Computed values

We ran PBEsol on TiNiSi-type LaPtSn (Pnma) and found that its cell volume per atom is 23.4 Å3/atom. When LaPtSn (Pnma) is measured, the volume is 23.63 Å³/atom (diffraction).